Computed values

At the optB88-vdW level, 2H-tin disulfide (P$\bar{3}$m1) shows an interlayer slip barrier per unit area of 2.12 meV/Å^2 and a sliding energy barrier (higher value if there are two interlayer gaps) of 2.12 meV/Å^2.

At the r²SCAN+rVV10 level, Li3AlSe3 (P1) shows a calculated density of 3.26 g/cm³, an energy relative to competing phases of 31 meV/atom and a cohesive energy of 3.68 eV atom⁻¹.

According to DD-r²SCANH with spin-orbit coupling, the lithium thallium oxide LiTlO$_{2}$ (R$\bar{3}$m) has a calculated energy gap of 2.7 eV.

At the VASP (PBEsol with hybrid band edges) level, InSe grown in a hydrogen ambient (10^0 bar, 650 °C, anion share 0.7) with Cd at a doping level of 10^18.2 cm⁻³ shows a log10 of the free hole concentration p in cm⁻³ of 1.293.

At the PBE level, BaNaBO$_{3}$ (C2/m) shows an E$_{f}$ of -2.5 eV atom⁻¹.

At the r2SCAN level, LiBaAl4O6N (P63mc) shows an E$_{f}$ of -2.9 eV atom⁻¹.

According to r2SCAN, monazite-type bismuth phosphate (P2$_{1}$/c) has an E$_{ST}$ (hole) of 0.68 eV and a self-trapped hole level depth of 2.01 eV.

According to HSE06+D3, Cd2GeS4 (I-42m) has a V/N of 24 Å³ per atom.

According to r2SCAN, the (10$\bar{1}$0) face of titanium copper nitride Ti$_{2}$CuN (P6$_{3}$/mmc) has a specific surface energy of 1.9 J/m^2.

At the r²SCAN+rVV10 level, tungstenite (tungsten disulfide) (P6$_{3}$/mmc) shows an E$_{f}$ of -0.9 eV atom⁻¹. When it is measured, the formation enthalpy is -259.4 kJ/mol (thermochemical tables).

At the r²SCAN+rVV10 level, ordered AuI$_{0.5}$Cl$_{0.5}$ (Cmme) shows a V/N of 28 Å³ per atom.

According to our DFT code (PBEsol), HfO2: the (−111) surface of monoclinic HfO2 with 2 Cl, 2 F and 2 H added, structure 6e8b1f has an energy change from the start of -1.11 eV.

At the r2SCAN level, Sm$_{3}$Co$_{2}$In$_{4}$ intermetallic (P$\bar{6}$) shows a V/N of 23 Å³ per atom.

At the DD-r²SCANH with spin-orbit coupling level, LiBr·H$_{2}$O (Cmcm) shows a minimum direct energy gap less the fundamental gap with the dielectric-dependent hybrid DD-r²SCANH of 0.01 eV.

At the r2SCAN level, RaNiSi (C2/m) shows a net magnetization of 0.0 μ_B/atom.

At the VASP (PBE) level, {Lu10Ca2}[Al4Hf2Sc2](Al12)O48:Ce shows an emission photon energy of 2.631 eV and a phonon broadening at room temperature of 215 meV.